When Pd6AlIn [Fm-3m] is calculated with SCAN+rVV10, the formation energy is -0.54 eV atom⁻¹. We ran r2SCAN+rVV10 on cinnabar (HgS) [P3_221] and found that its a-axis lattice constant is 4.161 Å and its cell parameter along the c axis is 9.541 Å. Measurements on HgS (P3221) find a = 4.15, c = 9.5 Å (cinnabar). When PdNiPtSi2 [Pmc2_1] is calculated with PBEsol, the average volume per atom is 13.1 Å3/atom. We ran HSE06 on Sc on the Ta site in theta-TaN [P-6m2] (sublattice concentration 1/18) and found that its substitution energy E_sub is 0.61 eV. When the (110) surface of Fe5Co4Pd [P4/m] (9.0 Å film) is calculated with r2SCAN+rVV10, the electronic density of states near the Fermi level (within about 0.2 eV) is 0.519 states/eV per atom, the spin polarization near EF is -47.02 % and the maximum spin magnetic moment on a single atom is 3.324 μ_B. We ran r²SCAN on C40 TaGe2 [P6422] and found that its average volume per atom is 16.0 Å3/atom. Measurements on it find a volume of 15.79 Å³/atom (diffraction). When Ta3WSe8 [Cm] is calculated with rVV10, the K0 is 48 GPa. When the (100) WCoPt2 surface [I4/mmm] (d_slab = 5.7 Å) is calculated with HSE06, the magnetization M is 0.49 μB per atom.